When KLi2Al3Si2O10 (space group C2) is calculated with r2SCAN meta-GGA, the formation energy is -2.95 eV/atom.
When intermetallic TiTaPd6 (space group P6_3/mmc) is calculated with r2SCAN meta-GGA, the calculated band gap is 0.00 eV.
When aluminum germanide (AlGe8) (space group C2/m) is calculated with r2SCAN meta-GGA, the volume is 22.7 Å³/atom.
We ran r2SCAN meta-GGA on copper sulfide (Cu7S4) (space group P6_3/mmc) (nonmagnetic calculation) and found that its volume is 17.0 Å³/atom. Measurements on Cu7S4 (Pnma) find a volume of 15.48 Å³/atom (diffraction).
When the (01-11) surface plane of barium aluminum carbide (BaAl2C2) (space group P-3m1) is calculated with r2SCAN meta-GGA, the ionization energy is 1.99 eV.
We ran r2SCAN meta-GGA on calcium gold hafnium oxide (CaAu2HfO4) (space group P2/m) and found that its volume is 15.3 Å³/atom.
When hafnium fluoride (HfF3) (space group Pnma) is calculated with r2SCAN meta-GGA, the formation energy is -3.48 eV/atom.
We ran r²SCAN+rVV10 on SnSO4 (space group Pnma) and found that its formation energy is -1.52 eV/atom. In experiments on SnSO4 (Pnma), the formation enthalpy is -887 kJ/mol, or -1.532 eV/atom (298.15 K).
When RuSbS (space group Pbca) is calculated with r²SCAN+rVV10, the shear modulus is 102 GPa and the Young's modulus is 249 GPa.
When the (100) surface plane of yttrium zirconium tin antimonide (Y3Zr2Sn2Sb) (space group Cmcm) is calculated with r2SCAN meta-GGA, the surface energy is 1.22 J/m2.
We ran r2SCAN meta-GGA on bismuth gallium rhodium oxide (Bi4Ga5Rh3O18) (space group P2) and found that its volume is 13.3 Å³/atom.
When the (110) surface plane of manganese iron aluminum silicide (Mn2FeAl4Si2) (space group I4/mmm) (nonmagnetic calculation) is calculated with r2SCAN meta-GGA, the work function is 4.39 eV.
We ran r²SCAN+D4 on BiZnO2F (space group P4mm) and found that its net magnetic moment is 0.00 μB/atom.
When an isolated O impurity in zirconium tantalum nitride (Zr5TaN6) (space group C2/m) is calculated with r2SCAN meta-GGA, the heat of solution of O on N's site is -3.72 eV, the heat of solution of O on N's site at saturation is 1.11 eV and the change of volume by one atom of O on N's site is 1.0 Å³.
When cesium hafnium oxide (Cs2HfO3) (space group Cmcm) is calculated with HSE06 hybrid DFT, the calculated least direct gap is 5.45 eV and the calculated band gap with spin-orbit coupling is 5.41 eV.
We ran r2SCAN meta-GGA on CsCdP (space group Cmcm) and found that its volume is 37.8 Å³/atom.
We ran r2SCAN meta-GGA on scandium titanium nitride (ScTi5N3) (space group C2/m) and found that its density is 4.72 g/cm³, its energy above competing phases is 45 meV/atom, its cohesive energy is 6.06 eV/atom and its states at Fermi level is 0.43 per eV per atom.
We ran r2SCAN meta-GGA on ordered Hf0.5Zr0.5NI0.5Br0.5 (space group P2_1/m) and found that its shear modulus is 22 GPa and its Young's modulus is 52 GPa.
We ran r²SCAN+D4 on BiCdO2Cl (space group P2_1/m) and found that its formation energy is -1.43 eV/atom.
When yttrium oxide (Y3O4) (space group Cmcm) is calculated with r2SCAN meta-GGA, the net magnetic moment is 0.00 μB/atom.
We ran G0W0 with spin-orbit coupling on LiScHf4Zr15O39 (space group P1) and found that its calculated band gap is 2.70 eV.
We ran r2SCAN meta-GGA on Rb3Nb8O12 (space group I4mm) and found that its formation energy is -2.31 eV/atom.
When In2SeS2 (space group I4_1md) is calculated with r²SCAN+rVV10, the shear modulus is 12 GPa and the Young's modulus is 31 GPa.
When lanthanum gallium oxide (La4Ga2O) (space group I4/mmm) is calculated with RPBE (remark: −1.46 eV on another face), the adsorption energy of N by RPBE is -1.93 eV.